Calculated properties

Compound & Space group & Case & Functional & Result & observed \\
\hline
V2O3(OH)2 & C2/m & (001) surface & r2SCAN+rVV10 & surface energy 0.48 J/m² & - \\
Cu2BeGeTe4 & I-4 & temperature: 300, mass of: Te, mass: 79.0 & Boltzmann equation in r2SCAN, with Te's mass set to 79 & mean lattice thermal conductivity at 300 K by the Boltzmann equation in r2SCAN, with one element's mass changed 9.72 W/(m K); lattice thermal conductivity in its best direction at 300 K by the Boltzmann equation in r2SCAN, with one element's mass changed 9.74 W/(m K); lattice thermal conductivity in its worst direction at 300 K by the Boltzmann equation in r2SCAN, with one element's mass changed 9.71 W/(m K); ratio of the best direction's lattice thermal conductivity to the worst's at 300 K by the Boltzmann equation in r2SCAN, with one element's mass changed 1.00; mean lattice thermal conductivity with one isotope of each element at 300 K by the Boltzmann equation in r2SCAN, with one element's mass changed 9.89 W/(m K); mean width of the phonons, as a share of their frequency, at 300 K by the Boltzmann equation in r2SCAN, with one element's mass changed 1.08 % & - \\
ErNi3Al9(10-14) surface & R32 & no spin & r2SCAN & surface energy 1.78 J/m² & - \\
SmSnBi & Cmcm & - & r2SCAN+rVV10 & density 9.24 g/cm³; energy above competing phases 18 meV/atom; states at Fermi level 0.33 per eV per atom & - \\
cubic EuF$_{2}$ & - & - & r2SCAN & volume 16.3 Å³ per atom & volume = 16.23 Å³/atom (diffraction) \\
ZrTeS & P3m1 & - & r2SCAN+rVV10 & net magnetic moment 0.00 μB per atom & - \\
TlFeBr$_{3}$ & Pnma & - & r2SCAN with the gap of HSE06, with independent particles & film's extinction coefficient k at 365 nm 0.00; film's refractive index n at 365 nm 2.20 & - \\
Ca$_{6}$TiO$_{8}$ & Fm-3m & - & r2SCAN & net magnetic moment 0.00 μB per atom & - \\
wurtzite ZnS & P6$_{3}$mc & - & evGW0 & calculated band gap 4.04 eV & band gap = 3.91 eV (2H, 2 K, gap at Gamma) \\
pyrochlore Y$_{2}$Ge$_{2}$O$_{7}$ & - & - & r2SCAN, harmonic & lowest optical phonon at Γ (negative if imaginary) by r2SCAN 84 cm⁻¹; highest phonon at Γ without the LO shift by r2SCAN 753 cm⁻¹; lowest phonon among the waves that double the cell (negative if imaginary) by r2SCAN 86 cm⁻¹; most imaginary phonon (negative, or 0 if there is none) by r2SCAN 0 cm⁻¹; top of the phonon spectrum by r2SCAN 777 cm⁻¹; mean phonon frequency by r2SCAN 388 cm⁻¹ & - \\
ScPtAl & P6$_{3}$/mmc & - & Meep, on r2SCAN & wire-grid extinction ratio at 365 nm 24.3 dB; wire-grid transmittance at 365 nm 65 % & - \\
Hf$_{4}$CoGa & P4/mcc & - & PBEsol & bulk modulus 129 GPa & - \\
Ga$_{4}$Sb$_{3}$As(310) slab & P-43m & - & r2SCAN+rVV10 & surface energy 0.78 J/m² & - \\
CaFe$_{3}$Si$_{4}$O$_{12}$ & P2$_{1}$ & temperature: 300 & Boltzmann equation in the hybrid HSE06 & mean width of the phonons, as a share of their frequency, at 300 K by the Boltzmann equation in HSE06 2.10 %; share of the lattice thermal conductivity that is tunnelling between modes at 300 K by the Boltzmann equation in HSE06 18.70 % & - \\
Mn$_{2}$Fe$_{3}$Ge & P6$_{3}$/mmc & - & r2SCAN & volume 13.2 Å³ per atom & - \\
Tl3Ga5Te8 & P422 & - & HSE06 & calculated band gap 0.92 eV & - \\
Sc$_{6}$OsBi$_{2}$ & P-62m & - & r2SCAN & resistivity at 300 K of a square wire 8 nm wide in r2SCAN 250.4 μΩ cm & - \\
rutile FeF$_{2}$ & P4$_{2}$/mnm & - & HSE06 & calculated band gap 3.59 eV & - \\
CaNb2O4 & Pbcm & - & r2SCAN & formation energy -2.92 eV per atom & - \\
WC-type VN & - & - & r2SCAN, quasi-harmonic to first order & mean linear thermal expansion at 300 K by r2SCAN 4.8 10⁻⁶/K; mean linear thermal expansion from 300 to 1000 K by r2SCAN 6.51 10⁻⁶/K; mean Grüneisen parameter at 300 K by r2SCAN 1.54; thermal pressure coefficient at 300 K by r2SCAN 4.95 MPa/K & VN (Fm-3m): linear thermal expansion coefficient = 8.1 10⁻⁶/K (294 to 1366 K, approximate) \\
NiRu$_{3}$Al$_{4}$ & Pmmm & - & linear response in r2SCAN & electron-phonon coupling λ in r2SCAN, with any correction for spin-orbit coupling 0.24 & - \\
Na$_{2}$LaYF$_{8}$ & I-4 & - & HSE06 & calculated least direct gap 9.26 eV; density 4.05 g/cm³; energy above competing phases 2 meV/atom & - \\
LaMnPN & P4/nmm & - & r2SCAN & width of the hyperbolic range of photon energy 0.00 eV; chroma C* 5; lightness L* 61; redness a* 3; yellowness b* -4; least plasma energy over polarisations 0.81 eV & - \\
Gd$_{6}$NiTe$_{2}$ & P-62m & - & r2SCAN & free path beyond which half of the heat is carried at 300 K by the Boltzmann equation in r2SCAN 15.2 nm; share of the heat-carrying phonons' scattering that is by four-phonon collisions at 300 K by the Boltzmann equation in r2SCAN 6.3 %; rise in the lattice thermal conductivity in r2SCAN at 300 K with one isotope of each element 1.5 % & - \\
In$_{3}$AsSe$_{6}$(001) slab & P-1 & - & r2SCAN+rVV10 & surface energy 0.17 J/m² & - \\
Sc$_{6}$Mg$_{2}$N & Fm-3m & - & r2SCAN & density 2.90 g/cm³; energy above competing phases 33 meV/atom; cohesive energy 4.07 eV/atom; states at Fermi level 0.66 per eV per atom & - \\
Y$_{5}$Se$_{7}$ & C2/m & gap: HSE06, wavelength: 193, period: 40, width: 12, height: 150 & Meep, on r2SCAN+rVV10 & wire-grid extinction ratio at 193 nm 36.7 dB; wire-grid transmittance at 193 nm 54 % & - \\
Cu(NH$_{3}$)Cl(211) slab & I2$_{1}$3 & - & r2SCAN+rVV10 & surface energy 0.23 J/m² & - \\
Fe8Ga2Sn & C2/m & (201) surface & r2SCAN & work function 4.51 eV & - \\
Ca$_{3}$TeO$_{6}$ & P2$_{1}$/c & - & Boltzmann equation in r2SCAN & share of the lattice thermal conductivity that is tunnelling between modes at 300 K by the Boltzmann equation in r2SCAN 16.21 %; ratio of the best direction's lattice thermal conductivity to the worst's at 300 K by the Boltzmann equation in r2SCAN 1.13; lattice thermal conductivity in its worst direction at 300 K by the Boltzmann equation in r2SCAN 3.03 W/(m K); mean width of the phonons, as a share of their frequency, in r2SCAN at 300 K 2.8 %; mean lattice thermal conductivity at 300 K by the Boltzmann equation in r2SCAN 3.29 W/(m K) & - \\
MgZr4C3 & R-3m & - & r2SCAN, from the optical spectrum & plasma energy of the free electrons 2.67 eV & - \\
VPd$_{2}$Cu & I4/mmm & - & r2SCAN & bulk modulus 173 GPa & - \\